First-principles data

| compound | symmetry | system | method | remark | result | lab value |
|---|---|---|---|---|---|---|
| B2 AgMg | Pm$\bar{3}$m | - | MACE-MPA-0 (machine-learned potential) | - | isotropic shear modulus μ (Hill approximation) 23.39 GPa; VRH Young's modulus 61.81 GPa; elastic constant C$_{11}$ 70.63 GPa; elastic constant C$_{12}$ 51.25 GPa; elastic constant C$_{44}$ 41.57 GPa | C11 85 GPa, C12 56.35 GPa (single crystal, 300 K, ultrasonic pulse-echo), C44 48 GPa (B2, single crystal, 298 K) |
| Co3PdSi4 | R3 | - | GFN1-xTB (tight binding) | - | isotropic shear modulus μ (Hill approximation) 55.27 GPa; VRH Young's modulus 149.0 GPa; elastic constant C$_{11}$ 244.1 GPa; elastic constant C$_{12}$ 136.0 GPa; elastic constant C$_{13}$ 126.4 GPa; elastic constant C$_{33}$ 211.3 GPa | - |
| ScCuOTe | Pmm2 | - | DFT (PBEsol) | doubtful | isotropic shear modulus μ (Hill approximation) 39.54 GPa; VRH Young's modulus 102.1 GPa; Poisson's ratio (Hill) 0.291; longitudinal acoustic velocity (polycrystalline average) 4.761 km/s; v$_{t}$ (polycrystal) 2.586 km/s; Debye temperature Θ$_{D}$ from the average sound velocity 329.6 K | - |
| zeta′-SnAu$_{5}$ | - | - | PET-MAD-S 1.6 (machine-learned potential) | - | isotropic shear modulus μ (Hill approximation) 17.29 GPa; VRH Young's modulus 49.26 GPa; elastic constant C$_{11}$ 128.1 GPa; elastic constant C$_{12}$ 99.95 GPa; elastic constant C$_{13}$ 96.62 GPa; elastic constant C$_{33}$ 141.0 GPa | Young's modulus 62 GPa (resonance) |
| Si$_{4}$GeSn$_{3}$ | P2 | - | PET-OMat-S (machine-learned potential) | - | isotropic shear modulus μ (Hill approximation) 34.54 GPa; VRH Young's modulus 86.07 GPa; Poisson's ratio (Hill) 0.246; empirically estimated Vickers hardness 5.215 GPa; longitudinal acoustic velocity (polycrystalline average) 4.889 km/s; v$_{t}$ (polycrystal) 2.838 km/s | - |
| AlGaInAs$_{3}$ | P3m1 | - | DFT (PBEsol) | - | isotropic shear modulus μ (Hill approximation) 34.29 GPa; VRH Young's modulus 87.37 GPa; elastic constant C$_{11}$ 115.8 GPa; elastic constant C$_{12}$ 41.77 GPa; elastic constant C$_{13}$ 34.40 GPa; elastic constant C$_{33}$ 127.2 GPa | - |
| RbF | Fm-3m | - | PBE+D4 | - | isotropic shear modulus μ (Hill approximation) 13.71 GPa; VRH Young's modulus 35.08 GPa; elastic constant C$_{11}$ 54.57 GPa; elastic constant C$_{12}$ 12.37 GPa; elastic constant C$_{44}$ 10.21 GPa | shear modulus 12.7 GPa, Young's modulus 33.35 GPa (NaCl structure, polycrystal, 298 K, Voigt-Reuss-Hill average of single-crystal constants, from single-crystal elastic constants), C11 55.25 GPa (300 K), C12 13.95 GPa (NaCl structure, single crystal, 298 K, adiabatic, ultrasonic), C44 9.25 GPa (NaCl structure, single crystal, 298 K, adiabatic, ultrasonic) |
| Cu$_{3}$SSe$_{2}$ | Cmcm | - | MACE-MPA-0 (machine-learned potential) | - | isotropic shear modulus μ (Hill approximation) 21.78 GPa; VRH Young's modulus 58.99 GPa; Poisson's ratio (Hill) 0.354; longitudinal acoustic velocity (polycrystalline average) 4.184 km/s; v$_{t}$ (polycrystal) 1.987 km/s; Debye temperature Θ$_{D}$ from the average sound velocity 249.0 K | - |
| Be$_{3}$BaO$_{4}$ | P$\bar{6}$2c | - | DFT (PBE) | - | isotropic shear modulus μ (Hill approximation) 76.01 GPa; VRH Young's modulus 191.4 GPa; elastic constant C$_{11}$ 264.0 GPa; elastic constant C$_{12}$ 90.46 GPa; elastic constant C$_{13}$ 56.30 GPa | - |
| Ca$_{2}$As | I4/mmm | - | PET-MAD-S 1.6 (machine-learned potential) | - | isotropic shear modulus μ (Hill approximation) 33.12 GPa; VRH Young's modulus 79.68 GPa; elastic constant C$_{11}$ 83.11 GPa; elastic constant C$_{12}$ 16.80 GPa; elastic constant C$_{13}$ 22.07 GPa; elastic constant C$_{33}$ 121.9 GPa | - |
| zirconium dioxide | P4$_{2}$/nmc | - | PET-MAD-S 1.6+D3(BJ) (machine-learned potential) | - | isotropic shear modulus μ (Hill approximation) 77.45 GPa; VRH Young's modulus 203.5 GPa; elastic constant C$_{11}$ 377.3 GPa; elastic constant C$_{12}$ 207.9 GPa; elastic constant C$_{13}$ 55.52 GPa; elastic constant C$_{33}$ 302.0 GPa | Young's modulus 205 GPa (298 K, partially stabilised with 3 mol% Y2O3); ZrO2 (baddeleyite, P21/c): shear modulus 97 GPa |
| GaSc$_{3}$N$_{4}$ | R$\bar{3}$m | - | PET-MAD-S 1.6 (machine-learned potential) | - | isotropic shear modulus μ (Hill approximation) 130.8 GPa; VRH Young's modulus 326.2 GPa; elastic constant C$_{11}$ 429.2 GPa; elastic constant C$_{12}$ 128.6 GPa; elastic constant C$_{13}$ 96.93 GPa; elastic constant C$_{33}$ 430.5 GPa | - |
| Co$_{2}$HfSc | P4/mmm | 67% unlike-species pairs, P4/mmm ordering | PET-OMat-S (machine-learned potential) | - | isotropic shear modulus μ (Hill approximation) 60.11 GPa; VRH Young's modulus 155.9 GPa; maximum phonon frequency at Γ (simulation cell) 273.2 1/cm; energy relative to the Fm$\bar{3}$m ordering -3.317 meV per atom; Poisson's ratio (Hill) 0.297; longitudinal acoustic velocity (polycrystalline average) 4.774 km/s | - |
| Ga$_{5}$Sb$_{4}$As | R3m | - | PET-OMat-S (machine-learned potential) | - | isotropic shear modulus μ (Hill approximation) 29.54 GPa; VRH Young's modulus 73.09 GPa; elastic constant C$_{11}$ 90.49 GPa; elastic constant C$_{12}$ 27.15 GPa; elastic constant C$_{13}$ 20.78 GPa; elastic constant C$_{33}$ 98.65 GPa | - |
| Al$_{3}$P$_{2}$As | Imm2 | - | MACE-MPA-0 (machine-learned potential) | - | isotropic shear modulus μ (Hill approximation) 42.36 GPa; VRH Young's modulus 110.4 GPa; Poisson's ratio (Hill) 0.303; empirically estimated Vickers hardness 6.396 GPa; longitudinal acoustic velocity (polycrystalline average) 7.314 km/s; v$_{t}$ (polycrystal) 3.887 km/s | - |
| Ga$_{3}$YN$_{4}$ | Pm$\bar{3}$m | - | PET-OMAD-S (machine-learned potential) | - | isotropic shear modulus μ (Hill approximation) 123.2 GPa; VRH Young's modulus 296.4 GPa; elastic constant C$_{11}$ 295.9 GPa; elastic constant C$_{12}$ 101.3 GPa; elastic constant C$_{44}$ 144.3 GPa | - |
| Ti$_{2}$Hf$_{2}$S$_{7}$Se | Cm | - | PET-MAD-S 1.6 (machine-learned potential) | - | isotropic shear modulus μ (Hill approximation) 29.64 GPa; VRH Young's modulus 73.54 GPa; Poisson's ratio (Hill) 0.240; longitudinal acoustic velocity (polycrystalline average) 4.237 km/s; v$_{t}$ (polycrystal) 2.477 km/s; Debye temperature Θ$_{D}$ from the average sound velocity 293.4 K | - |
| In$_{2}$PAs | P3m1 | - | DFT (PBEsol) | - | isotropic shear modulus μ (Hill approximation) 28.22 GPa; VRH Young's modulus 73.09 GPa; elastic constant C$_{11}$ 101.5 GPa; elastic constant C$_{12}$ 44.69 GPa; elastic constant C$_{13}$ 31.83 GPa; elastic constant C$_{33}$ 115.3 GPa | - |
| ZnLa$_{2}$SiO$_{6}$ | P4/mmm | - | PET-OMat-S (machine-learned potential) | - | isotropic shear modulus μ (Hill approximation) 83.59 GPa; VRH Young's modulus 215.4 GPa; elastic constant C$_{11}$ 282.3 GPa; elastic constant C$_{12}$ 113.9 GPa; elastic constant C$_{13}$ 107.3 GPa; elastic constant C$_{33}$ 303.6 GPa | - |
| InScYN$_{3}$ | P3m1 | - | PET-OMat-S (machine-learned potential) | - | isotropic shear modulus μ (Hill approximation) 91.78 GPa; VRH Young's modulus 231.6 GPa; elastic constant C$_{11}$ 316.1 GPa; elastic constant C$_{12}$ 99.42 GPa; elastic constant C$_{13}$ 80.88 GPa; elastic constant C$_{33}$ 306.1 GPa | - |
| Al$_{4}$As$_{3}$Sb | Amm2 | keeping the Ga$_{4}$As$_{3}$Sb lattice | PET-OMat-S (machine-learned potential) | - | isotropic shear modulus μ (Hill approximation) 35.51 GPa; VRH Young's modulus 88.64 GPa; Poisson's ratio (Hill) 0.248; longitudinal acoustic velocity (polycrystalline average) 5.339 km/s; v$_{t}$ (polycrystal) 3.090 km/s; Debye temperature Θ$_{D}$ from the average sound velocity 347.6 K | - |
| Hg$_{6}$S$_{3}$Te$_{2}$Se | P31m | - | DFT (PBE) | doubtful | isotropic shear modulus μ (Hill approximation) 12.02 GPa; VRH Young's modulus 32.88 GPa; elastic constant C$_{11}$ 56.32 GPa; elastic constant C$_{12}$ 36.50 GPa; elastic constant C$_{13}$ 28.03 GPa; elastic constant C$_{33}$ 73.71 GPa | - |
| TiCdO$_{2}$Se | P4/mmm | - | MACE-MPA-0 (machine-learned potential) | - | isotropic shear modulus μ (Hill approximation) 49.31 GPa; VRH Young's modulus 126.4 GPa; elastic constant C$_{11}$ 326.2 GPa; elastic constant C$_{12}$ 90.32 GPa; elastic constant C$_{13}$ 28.68 GPa; elastic constant C$_{33}$ 95.20 GPa | - |
| NiPtCoMn | Pmmm | - | PET-OMat-S (machine-learned potential) | - | isotropic shear modulus μ (Hill approximation) 97.18 GPa; VRH Young's modulus 229.0 GPa; Poisson's ratio (Hill) 0.178; longitudinal acoustic velocity (polycrystalline average) 4.511 km/s; v$_{t}$ (polycrystal) 2.823 km/s; Debye temperature Θ$_{D}$ from the average sound velocity 398.7 K | - |